DFT results

PbCu₂O₃ in #10; DFT-r2SCAN; density ρ: 7.745 g/cm³; mean nearest-neighbour distance: 2.021 Å; mean separation ⟨d⟩ between lead and its 8 closest neighbors: 2.681 Å
Ta3Mn in P4/mmm; DFT-r2SCAN; c13: 167.9 GPa; c33: 312.0 GPa; c44: 46.87 GPa; Poisson's ratio (Voigt–Reuss–Hill average): 0.390; polycrystalline longitudinal sound velocity: 4.304 km s⁻¹; vt (polycrystal): 1.829 km s⁻¹
Be₂Zn₃CdSeS₃Te₂ in #1; r2SCAN+SOC; alloy formation enthalpy from the P1 parent compounds Be₂Zn₃CdSe₄Te₂ and Be₂Zn₃CdS₄Te₂: 9.872 meV/atom
Sr₂ZnO₂I₂ in #12; AM05; electron effective mass: 0.32 mₑ
SrAl2 in P4/nmm; DFT-r2SCAN; unit cell dimension a: 4.486 Å; lattice constant c: 7.841 Å; density ρ: 2.980 g/cm³; mean nearest-neighbour distance: 2.936 Å [measured: SrAl2 (orthorhombic, Imma): density = 3.12 g/cm³]
Ca6InGaO2 in Fm-3m, at 2 GPa; DFT-PBEsol (remark: without LO-TO splitting); maximum zone-center phonon frequency (no LO-TO splitting): 349 cm-1
GaAl₄P₅ in #82; GFN1-xTB (tight binding) (remark: without LO-TO splitting); maximum zone-center phonon frequency (no LO-TO splitting): 385 cm-1
carbon subsulfide in #64, at 0.5 GPa; HSE06+D3; volume per atom: 22 Å3/atom
CdSiN2 in R-3m; RPA@r2SCAN; formation energy per atom: 0.4 eV/atom
Ga3AlAs4 in Amm2; DFT-r2SCAN; calculated Eg^dir: 1.179 eV [measured: Ga0.75Al0.25As (alloy, F-43m): band gap = 1.81 eV (film, 300 K, direct, reflectivity)]
ScGa₄AlP₆ in #156; DFT-PBEsol; lowest zone-center optical phonon frequency (negative if imaginary): 18.11 cm-1; mean electronic dielectric constant ε∞: 10.34; static refractive index n(0) averaged over directions: 3.216; birefringence n∥ − n⊥ relative to the optic axis: 0.017
MgZn2O3 in I4/mmm, +2.25% biaxial strain in the (001) plane; DFT-r2SCAN; calculated Eg^dir: 3.267 eV [measured: MgZn2O3 (alloy, P63mc): band gap = 3.99 eV (film, optical transmission)]
Mg₂Sc₆N in #225; r2SCAN+rVV10; volume per atom: 21 Å3/atom
V3CrRu4 in Im-3m; PET-OMat-S (machine-learned potential); B0: 210 GPa
δ-Al₃Ni₂, uniaxial strain ε = -3% along [112̄0]; DFT-HSE06; lowest zone-center optical phonon frequency (negative if imaginary): 204.3 cm-1
AlB2-type TaB2 in P6/mmm, -1.2% biaxial strain in the (10-10) plane; DFT-PBEsol; volume per atom: 9 Å3/atom [measured: unstrained TaB2 (P6/mmm): volume = 8.90 Å³/atom (diffraction)]
MgSc₂Pd₃ in #123, +3.6% [110] uniaxial strain, lateral dimensions fixed; DFT-r2SCAN; lowest zone-center optical phonon frequency (negative if imaginary): 71.02 cm-1
In2Ga2AlN5 in R3m; DFT-PBEsol; electron effective mass: 0.09 mₑ
TiSHI in #160; PBE0; calculated bandgap: 2.2 eV
TaAlF₆ in #225; WC; calculated bandgap: 2.4 eV
CsScS₂ in #194, uniaxial strain ε = -4.5% along [11̄00]; MACE-MPA-0+D3(BJ) (machine-learned potential); lowest zone-center optical phonon frequency (negative if imaginary): 51.50 cm-1
NbAu₃ in #59; DFT-r2SCAN; density of states within about 0.2 eV of the Fermi energy: 0.345 states/eV per atom; polycrystalline shear modulus in the Voigt-Reuss-Hill approximation: 60.02 GPa; Hill-averaged Young's modulus: 162.2 GPa; Poisson's ratio (Voigt–Reuss–Hill average): 0.351; polycrystalline longitudinal sound velocity: 4.004 km s⁻¹; vt (polycrystal): 1.917 km s⁻¹
PbZn₃SSe₃ in #8; DFT-PBEsol; hole effective mass mh* harmonically averaged over directions: 0.658 mₑ; polycrystalline shear modulus in the Voigt-Reuss-Hill approximation: 14.95 GPa; Hill-averaged Young's modulus: 40.05 GPa; Poisson's ratio (Voigt–Reuss–Hill average): 0.340; polycrystalline longitudinal sound velocity: 3.248 km s⁻¹
LiBiH₆ in #149; PET-MAD-S 1.6 (machine-learned potential); polycrystalline shear modulus in the Voigt-Reuss-Hill approximation: 11.90 GPa; Hill-averaged Young's modulus: 29.80 GPa; c11: 36.42 GPa; c12: 14.08 GPa; c13: 8.47 GPa; c33: 45.85 GPa
Mg₂CdZnO₄ in #115; DFT-PBEsol; lowest zone-center optical phonon frequency (negative if imaginary): 76.20 cm-1; mean electronic dielectric constant ε∞: 4.192; static refractive index n(0) averaged over directions: 2.047
TiNbAl₆ in #123; SevenNet-0 (machine-learned potential); lowest zone-center optical phonon frequency (negative if imaginary): 88.93 cm-1
Ca₂AlNbO₆ in #225; AM05; volume per atom: 11 Å3/atom
In₂Sb₂Te₃SSe₂ in #6; rSCAN (remark: doubtful: it includes the strain energy of another functional's geometry); formation energy per atom: -0.2 eV/atom
CuGePS in #160, sheared by +1.12% between the [11̄00] and [112̄0] axes; DFT-PBEsol; lowest zone-center optical phonon frequency (negative if imaginary): 71.73 cm-1
Na3AuTe2 in R-3c; r2SCAN+D4; volume per atom: 31 Å3/atom
TiNbMn₂ in #123; PET-OMat-S (machine-learned potential); c44: 51.77 GPa; Poisson's ratio (Voigt–Reuss–Hill average): 0.325; polycrystalline longitudinal sound velocity: 6.104 km s⁻¹; vt (polycrystal): 3.110 km s⁻¹; Debye temperature (elastic): 432.1 K
HgGaBr₄ in #2; r2SCAN+D3(BJ); hole effective mass mh* harmonically averaged over directions: 1.251 mₑ